Computed values

Pd-Ag-Sn compound Pd3Ag2Sn (C2/m), palladium-site platinum (Pt_Pd) (next to 6 Ag, 4 Pd and 2 Sn), substitution level 1/18
functional: r2SCAN+SOC
DOS within ~0.4 eV of EF: 0.285 states/eV per atom

Sc2TeS (P6_3/mmc)
functional: r2SCAN+rVV10
DOS within ~0.4 eV of EF: 0.386 states/eV per atom

CrPdAs (P-62m), P substituting for As (next to 6 Cr and 3 Pd), 11.1% P
functional: OFR2
DOS within ~0.4 eV of EF: 0.361 states/eV per atom
spin polarization near the Fermi level: 8.38 %
total magnetic moment per cell: 27.32 μB
maximum local spin moment: 3.051 μB

Fe6CSi2 (P-62m)
functional: r2SCAN+rVV10
DOS within ~0.4 eV of EF: 0.431 states/eV per atom
spin polarization near the Fermi level: -59.15 %
maximum local spin moment: 2.418 μB

Mg2Sc2Pt3 (R-3m)
functional: r2SCAN-L
DOS within ~0.4 eV of EF: 0.482 states/eV per atom

palladium nickel selenide Pd3NiSe6 (R3)
functional: TM
DOS within ~0.4 eV of EF: 0.538 states/eV per atom

VMoSe2Te2 (P-6m2), vanadium-site tantalum (Ta_V), substitution level 1/4
functional: MVS
DOS within ~0.4 eV of EF: 0.400 states/eV per atom
spin polarization near the Fermi level: -6.95 %
total magnetic moment per cell: 3.88 μB
maximum local spin moment: 1.253 μB

titanium cobalt selenide Ti6CoSe2 (P31m), neutral cobalt antisite on the selenium site (Co_Se), 27-site supercell
functional: MVS
DOS within ~0.4 eV of EF: 0.884 states/eV per atom

hafnium zirconium niobium sulfide Hf2Zr2NbS10 (P-3m1), neutral hafnium vacancy defect (Vac_Hf), 45-site supercell
functional: LDA
remark: doubtful: the cells may differ in a second way, such as a distortion that only some of them made, so their differences needn't come from the stated change
DOS within ~0.4 eV of EF: 0.166 states/eV per atom

titanium copper oxide Ti4Cu3O12 (Im-3), neutral copper vacancy defect (Vac_Cu), 38-site supercell
functional: PBEsol
DOS within ~0.4 eV of EF: 0.449 states/eV per atom

Y2Ir4RhB4 (Fmmm), neutral Rh-on-Ir antisite (site 1 of 2), 33-atom cell
functional: r2SCAN+SOC
DOS within ~0.4 eV of EF: 0.265 states/eV per atom

Heusler AlCo2Ti (Fm-3m)
functional: HSE06
remark: doubtful
DOS within ~0.4 eV of EF: 0.244 states/eV per atom
spin polarization near the Fermi level: 69.72 %
maximum local spin moment: 1.087 μB
observed: ordered moment 0.35 μB (for Co)

CuIn4 (C2/m), neutral N interstitial, 30-atom cell
functional: HSE06
DOS within ~0.4 eV of EF: 0.330 states/eV per atom

Hf-Cu-Al compound HfCu2Al (P6_3/mmc)
functional: LDA
DOS within ~0.4 eV of EF: 0.359 states/eV per atom

Y-Zr-Cu compound YZr3Cu2 (P4mm)
functional: r2SCAN+D3(BJ)
DOS within ~0.4 eV of EF: 0.845 states/eV per atom

Pd-Cu-Ga compound Pd2Cu3Ga8 (Cmmm), gallium-site silicon (Si_Ga) (next to 4 Cu, 4 Ga and 2 Pd), substitution level 1/16
functional: r2SCAN
DOS within ~0.4 eV of EF: 0.292 states/eV per atom

Zr5NbCN5 (P4/mmm), Sb substituting for Nb, 1 in 4
functional: r2SCAN
DOS within ~0.4 eV of EF: 0.278 states/eV per atom

Y-Fe-Ga compound YFe6Ga6 (Immm), neutral iron vacancy defect (Vac_Fe) (site 1 of 2), 26-site supercell
functional: HSEsol
DOS within ~0.4 eV of EF: 0.367 states/eV per atom
spin polarization near the Fermi level: -13.75 %
total magnetic moment per cell: 28.12 μB
maximum local spin moment: 2.890 μB

SnSi3C2Ge2 (Fmm2), neutral lithium interstitial (Li_i), 32-site supercell
functional: rev-vdW-DF2
remark: doubtful: the cells may differ in a second way, such as a distortion that only some of them made, so their differences needn't come from the stated change
DOS within ~0.4 eV of EF: 0.228 states/eV per atom

La6As3TeSe2 (P-1), S substituting for Se, 1 in 6
functional: r2SCAN
DOS within ~0.4 eV of EF: 0.408 states/eV per atom

titanium tantalum silicide Ti2TaSi6 (C222)
functional: PBEsol
DOS within ~0.4 eV of EF: 0.311 states/eV per atom
Hill shear modulus: 141.4 GPa
E_Hill: 331.8 GPa
maximum phonon frequency at Γ (simulation cell): 408.1 cm⁻¹
Poisson's ratio νH in the Hill approximation: 0.173
longitudinal sound speed in the polycrystalline material: 7.801 km/s

Ir-Co-Ni-Al compound IrCoNi2Al4 (R-3m), neutral iridium vacancy defect (Vac_Ir), 32-site supercell
functional: HSE06
DOS within ~0.4 eV of EF: 0.196 states/eV per atom
spin polarization near the Fermi level: 21.60 %
total magnetic moment per cell: 7.628 μB
maximum local spin moment: 1.593 μB

AlIn2N2P (Pm), phosphorus-site selenium (Se_P) (next to 4 In), substitution level 1/4
functional: SCAN+rVV10
DOS within ~0.4 eV of EF: 0.140 states/eV per atom

ruthenium silicide Ru2Si (Pnma)
functional: GAM
DOS within ~0.4 eV of EF: 0.842 states/eV per atom